crystal & space group & system & lab value & method & remark & result \\
\hline
SrSF & C2/m & - & - & DFT-PBEsol & - & enthalpy of formation -2.70 eV per atom \\
YSi$_{2}$ & P6/mmm & uniaxial strain ∥ [1$\bar{1}$00]: +2.4% & - & DFT-r2SCAN & - & lowest zone-centre optic mode frequency (negative when imaginary) 129.6 1/cm \\
Pt3Rh & Pm-3m & at 2 GPa & - & MS0 & - & mean density of states in a window of roughly ±0.2 eV centred on E$_{F}$ 1.622 states/eV per atom \\
Sr$_{2}$F$_{2}$ClBr & P4mm & fixed Ba$_{2}$F$_{2}$ClBr cell & - & DFT-HSE06 & - & calculated electronic band gap 6.05 eV \\
Li$_{2}$Sr$_{2}$BrCl$_{5}$ & P1 & - & - & DFT-r2SCAN & - & m$_{e}$* 0.42 m_e \\
CdHfZn$_{4}$ & P6/mmm & - & - & DFT-PBEsol & without LO-TO splitting & highest Γ-point phonon frequency 225 1/cm \\
Hf$_{2}$Au$_{3}$Rh & P4mm & - & - & DFT-PBEsol & - & bulk modulus B 186 GPa \\
MgCd$_{2}$ZnSe$_{4}$ & R3m & fixed MgCd$_{2}$ZnS$_{4}$ cell & - & DFT-PBEsol & without LO-TO splitting & highest Γ-point phonon frequency 365 1/cm \\
LiCu$_{2}$Si & Fm$\bar{3}$m & - & a = 5.776 Å (diffraction) & DFT-PBEsol & - & a 5.687 angstrom; mass density 5.854 g/cm³; mean nearest-neighbor separation 2.463 angstrom; minimum first-shell distance around Li 2.463 angstrom; longest Li bond length in the first coordination shell 2.463 angstrom \\
A15 Ta$_{3}$Au & - & biaxial ε$_{∥}$ = -0.5%, (001) plane & - & DFT-PBEsol & - & mean density of states in a window of roughly ±0.2 eV centred on E$_{F}$ 1.461 states/eV per atom; energy relative to the unstrained structure 1.207 meV atom⁻¹; average in-plane stress (tensile positive) -2.357 GPa \\
CsNa$_{2}$P & Pmmn & - & - & DFT-r2SCAN & - & m$_{e}$* 0.17 m_e \\
AuGaSeTe & Cc & - & - & DFT-PBEsol & - & enthalpy of formation -0.23 eV per atom \\
Sn$_{3}$PtS$_{4}$Se$_{2}$Te$_{2}$ & P1 & - & - & rev-vdW-DF2 & - & enthalpy of formation -0.34 eV per atom \\
PdAuZn & I4mm & biaxial ε$_{∥}$ = +1.5%, (001) plane & - & DFT-PBEsol & - & mean density of states in a window of roughly ±0.2 eV centred on E$_{F}$ 0.317 states/eV per atom; Fermi-surface average of v$_{F}$ 8.316 10⁵ m/s; energy relative to the unstrained structure 1.370 meV atom⁻¹; average in-plane stress (tensile positive) 0.150 GPa \\
PdAuAgCu & I$\bar{4}$m2 & - & - & PET-OMat-S (machine-learned potential) & - & C$_{44}$ 53.66 GPa; Voigt-Reuss-Hill Poisson ratio ν$_{VRH}$ 0.380; longitudinal wave speed c$_{L}$ in a polycrystal 3.725 km s⁻¹; polycrystalline transverse sound velocity 1.637 km s⁻¹; Debye temperature (elastic) 219.7 K \\
Fe$_{3}$Co$_{2}$Ni & P2/m & - & - & SCAN+rVV10 & - & total magnetic moment per atom 2.18 Bohr magnetons per atom \\